First-principles data

Ba2 Ca2 Cu3 Hg1 O8 (P4/mmm, no. 123) by DFT-PBEsol => volume 14.6 Å³ per atom
Ca2 Li1 O6 Os1 (Fm-3m, no. 225) by DFT-r2SCAN => volume 11.1 Å³ per atom
Cs2GeF6 (Fm-3m) by PET-MAD-S 1.6 (machine-learned potential) => volume 20.1 Å³ per atom; vs lab value: volume 20.18 Å³/atom (diffraction)
BaSrTi2O6 (Pmm2), +0.75% uniaxial strain along [100] by CHGNet 0.3.0 (machine-learned potential) => volume 13.0 Å³ per atom
ordered Mg0.5Zn0.5O (P4/mmm, no. 123), ε_[100] = -4.5%, uniaxial by PET-OMat-S (machine-learned potential) => volume 9.7 Å³ per atom
Cd2 Hg2 S3 Se1 (P3m1, no. 156) by DFT (LDA) => volume 25.4 Å³ per atom
ordered Ti0.5Zr0.5Ge (P-6m2, no. 187) by DFT-PBE => volume 18.3 Å³ per atom
BeCd2ZnSe4 (Pmm2) by DFT-PBEsol => volume 23.6 Å³ per atom
Ge2 Ni1 (P-3m1, no. 164) by MACE-MPA-0 (machine-learned potential) => volume 15.7 Å³ per atom
Cr1 F4 In1 (P-43m, no. 215) by DFT-PBEsol => volume 20.3 Å³ per atom
NiSi2 (Fm-3m), +1.5% biaxial strain in the (001) plane by AM05 => volume 13.1 Å³ per atom; vs lab value: unstrained NiSi2 (Fm-3m): volume 13.17 Å³/atom (diffraction)
2H-SiC (P63mc, no. 186), +0.75% isotropic strain within the (0001) plane by LAK => volume 10.6 Å³ per atom; vs lab value: unstrained SiC (P63mc): volume 10.34 Å³/atom (diffraction)
ZrPtSi (Pnma) by PET-OMAD-S (machine-learned potential) => volume 16.0 Å³ per atom; vs lab value: volume 16.17 Å³/atom (295 K, diffraction)
Ir2 Pd1 (I4/mmm, no. 139), ε_[001] = -3%, uniaxial by SCAN => volume 13.9 Å³ per atom
Mo1 S1 Te1 (R3m, no. 160) by PBE+D3(BJ) => volume 20.4 Å³ per atom
Be1 La2 Sb2 Te1 (P-6m2, no. 187) by DFT-r2SCAN => volume 39.0 Å³ per atom
TiMoS4 (P-6m2) by r2SCAN+D3(BJ) => volume 18.4 Å³ per atom
InGa3Se3S (P3m1) by PET-MAD-S 1.6+D3(BJ) (machine-learned potential) => volume 24.7 Å³ per atom
CdZnO2 (Cm), +0.75% biaxial strain in the (001) plane by DFT-PBE => volume 14.7 Å³ per atom
Cr1 N1 Ti3 (Pm-3m, no. 221), under an applied pressure of 1.5 GPa by DFT-PBEsol => volume 13.2 Å³ per atom
AlYO3 (P3m1) by DFT-PBE => volume 12.6 Å³ per atom; vs lab value: AlYO3 (P63/mmc): volume 12.34 Å³/atom (diffraction)
ordered Al0.5Ga0.5N (R3m, no. 160) by DFT-PBEsol => volume 10.9 Å³ per atom
Ga3Al2P2Sb3 (R3m) by DFT-PBE => volume 26.1 Å³ per atom
Al1 Bi1 O6 Sc2 (R3, no. 146) by RPBE => volume 12.2 Å³ per atom
HfGeO4 (Pnc2) by DFT-PBE => volume 10.9 Å³ per atom; vs lab value: HfGeO4 (I41/a): volume 10.34 Å³/atom (diffraction)
ordered Ge0.8125Si0.1875 (Cm, no. 8) by GFN1-xTB (tight binding) => volume 23.9 Å³ per atom
Bi1 Hf2 K1 O6 (Amm2, no. 38), initial space group Amm2 by DFT-PBE => volume 14.6 Å³ per atom
Ga1 In1 O3 (R3c, no. 161) by DFT (LDA) => volume 10.9 Å³ per atom; vs lab value: Ga1 In1 O3 (P63/mmc): volume 11.42 Å³/atom (diffraction)
Li2 Nb1 Se6 Ta1 (R3, no. 146) by DFT-PBE => volume 22.3 Å³ per atom
HfWO5 (Pmn21) by PET-MAD-S 1.6 (machine-learned potential) => volume 14.2 Å³ per atom
Ir1 Ni3 Si4 (Pm, no. 6), +1% isotropic strain within the (100) plane by DFT-PBE => volume 13.0 Å³ per atom
Ir1 La1 Si3 (I4mm, no. 107), -3% isotropic strain within the (001) plane by DFT-PBEsol => volume 17.1 Å³ per atom; vs lab value: unstrained Ir1 La1 Si3 (I4mm): volume 18.04 Å³/atom (diffraction)